Simulation summary

crystal, space group, case, measured, method, remark, result
ScInN₂, "Pmn2₁, no. 31", "N-site O (ON) (next to 1 In and 3 Sc), substituted fraction x = 1/16", -, AM05, -, calculated widest gap near the Fermi level 1.487 eV; calculated gap between filled and empty levels 0.000 eV
monoclinic KO₃Cl, -, "(010) surface plane, thickness t = 5.6 Å", -, DFT-r2SCAN, -, mean distance to the nearest neighbour 1.717 Å; distance between the film's outermost nuclei 5.073 Å; shortest distance between two atoms 1.471 Å
ZrTiO₄, "Pc, no. 7", "(010) surface plane, thickness t = 15.0 Å", -, DFT-PBE, -, surface energy 1.21 J/m²
Ba₂GeSe₂TeS, "Pm, no. 6", -, -, DFT-r2SCAN, -, mean distance from Te to its nearest neighbour 2.568 Å; mean distance from S to its nearest neighbour 2.223 Å
MgCd₂ZnS₄, "P3m1, no. 156", "neutral vacancy on the Zn sublattice (VZn), 32-atom host supercell", -, DFT-PBEsol, "doubtful: the moment doesn't fit the electron count, so bands are partly filled on this k-mesh", net spin moment of the cell 1.609 μB; largest spin moment on one atom 0.241 μB
Al2Ga3As5, Cm, "Ti substituting for Al (site 2 of 2), 1 in 6", -, HSE03, -, calculated gap between filled and empty levels 1.031 eV; net spin moment of the cell 1 μB; largest spin moment on one atom 0.876 μB
L10 NiPd, -, -, -, EAM (force field), -, volume 13.1 Å³ per atom
Os, Cmcm, -, Os (P63/mmc): volume 13.99 Å³/atom (diffraction), PET-MAD-S 1.6 (machine-learned potential), -, volume 14.1 Å³ per atom
GeSi₂, "P3̄m1, no. 164", "neutral vacancy on the Si sublattice (VSi) (next to 1 Ge and 3 Si), in the silicon-rich limit, using a cell of 24 atoms", -, DFT-PBEsol, -, formation energy 2.19 eV
beta-MgCl₂, "P3̄m1, no. 164", "neutral Li interstitial (Liᵢ), +1% biaxial strain in the (0001) plane, 27-atom supercell", undoped MgCl2 (R-3m): band gap 9.2 eV, PBEsol+D3(BJ), -, calculated widest gap near the Fermi level 4.893 eV; calculated gap between filled and empty levels 0.000 eV
CaPtGa, Pnma, "(010) surface, 8.8 Å film", -, DFT (LDA), doubtful: it includes the strain energy of another functional's geometry, surface energy 1.17 J/m²
Ga₂PAs, "R3m, no. 160", "neutral antisite Ga on the P sublattice (GaP) (site 2 of 2), pure-element reservoirs, 32-atom supercell", -, SevenNet-l3i5+D3(BJ) (machine-learned potential), -, formation energy 1.51 eV
PbFBr, "P4/nmm, no. 129", -, -, DFT-PBEsol, -, calculated widest gap near the Fermi level 2.459 eV; calculated gap between filled and empty levels 2.459 eV
orthorhombic MgSiN₂, "Pna2₁, no. 33", "(010) surface plane, thickness t = 6.5 Å", bulk MgSiN2 (Pna21): band gap 5.6 eV (X-ray emission and absorption), DFT-PBEsol, -, calculated band gap 2.67 eV
PdAu₂, "I4/mmm, no. 139", -, -, DFT-PBE, -, volume 17.2 Å³ per atom
InAlBN₃, "Cm, no. 8", "neutral vacancy on the B sublattice (VB) (next to 3 N), pure-element reservoirs, 36-atom supercell", -, PET-OMat-S (machine-learned potential), -, formation energy 5.34 eV
TiRuO₄, "I4₁md, no. 109", "(110) surface plane, thickness t = 6.9 Å", -, PW91, -, work function 6.49 eV
Ta₃Nb₃P₄N₂, "C2, no. 5", -, -, PET-OMAD-S (machine-learned potential), -, shear modulus (Hill average) 111.1 GPa; Young's modulus (Hill average) 285.5 GPa; highest zone-centre vibration of the computed cell 477.2 cm⁻¹; energy of mixing from TaNbP2 and TaNbN2 in the C2 structure 242.2 meV/atom; Poisson's ratio (Hill average) 0.285; longitudinal speed of sound in a polycrystal 6.193 km/s
CaMgSi, -, "slab model of the (010) surface, ~9 Å thick, outermost Mg replaced by Pb", -, DFT-PBEsol, -, calculated band gap 0.00 eV
Li₆CoCl₈, "I4/mmm, no. 139", "Li-site Ni (NiLi), substituted fraction x = 1/12", -, DFT-PBEsol, -, net spin moment of the cell 6.999 μB; largest spin moment on one atom 2.295 μB
NbWS₂Te₂, -, atomically thin sheet, -, DFT-PBEsol, -, lattice constant a 3.410 Å; lattice constant b 5.918 Å; mean distance to the nearest neighbour 2.514 Å; height between the outermost atoms 3.378 Å; mean distance from Te to its 3 nearest neighbours 2.756 Å
RhCuAl₄, "I422, no. 97", "Rh-site Au (AuRh), substituted fraction x = 1/4", -, RPBE, -, density of states within about 0.4 eV of the Fermi level 0.405 states/eV per atom
WMoO6, Pc, "Cl substituting for O (site 3 of 6), 8.33% Cl", -, TPSS, "doubtful: the moment doesn't fit the electron count, so bands are partly filled on this k-mesh", net spin moment of the cell 0.520 μB; largest spin moment on one atom 0.260 μB
BN, "Fmm2, no. 42", "atomically thin sheet, N = 5 layers", "BN (cubic, F-43m): electron affinity -0.3 eV", DFT (LDA), -, electron affinity 2.01 eV